{"formula": "cubic Sc32GeSb31", "sg": "Im-3m, No. 229", "xc": "DFT (r2SCAN)", "volume per atom [A^3/atom]": 23.6}
{"formula": "TiRhGe", "sg": "Ima2", "xc": "DFT (r2SCAN)", "volume per atom [A^3/atom]": 14.9}
{"formula": "cubic WMn3Ni12", "sg": "Im-3m, No. 229", "xc": "DFT (r2SCAN)", "volume per atom [A^3/atom]": 11.3}
{"formula": "orthorhombic Y2Cu3Al5", "sg": "Ibam, No. 72", "xc": "DFT (r2SCAN)", "volume per atom [A^3/atom]": 17.5}
{"formula": "monoclinic Ba15MgZr12Ti4O48", "sg": "Cm, No. 8", "xc": "r2SCANh", "volume per atom [A^3/atom]": 14.2}
{"formula": "tetragonal EuNi4As2", "sg": "P42/mnm, No. 136", "xc": "r2SCAN+rVV10", "volume per atom [A^3/atom]": 14.1}
{"formula": "rhombohedral Mn6Fe7", "sg": "R-3m, No. 166", "xc": "DFT (r2SCAN)", "volume per atom [A^3/atom]": 12.9}
{"formula": "Ca32Ti7NbN32", "sg": "P1", "xc": "r2SCANh", "volume per atom [A^3/atom]": 15.7}
{"formula": "tetragonal BaCdTl3", "sg": "I4mm, No. 107", "xc": "DFT (r2SCAN)", "volume per atom [A^3/atom]": 31.9}
{"formula": "monoclinic CaCu2Sn2", "sg": "C2/m, No. 12", "xc": "DFT (r2SCAN)", "volume per atom [A^3/atom]": 21.1}
{"formula": "CrB-type YCo", "sg": "Cmcm, No. 63", "xc": "DFT (r2SCAN)", "volume per atom [A^3/atom]": 20.9}
{"formula": "cubic CuSn", "sg": "P213, No. 198", "xc": "r2SCAN+rVV10", "volume per atom [A^3/atom]": 18.2, "expt.": "CuSn (P63/mmc): volume 19.33 Å³/atom (diffraction)"}
{"formula": "monoclinic TiV5C4", "sg": "C2/m, No. 12", "xc": "DFT-PBEsol", "volume per atom [A^3/atom]": 10.3}
{"formula": "apatite-type barium fluoride phosphate", "xc": "r2SCAN+rVV10", "volume per atom [A^3/atom]": 16.3}
{"formula": "cubic Ni5S8", "sg": "F-43m, No. 216", "xc": "r2SCAN+rVV10", "volume per atom [A^3/atom]": 15.7}
{"formula": "orthorhombic Ca3Pt2Si2", "sg": "Pbcm, No. 57", "xc": "DFT (r2SCAN)", "volume per atom [A^3/atom]": 21.4}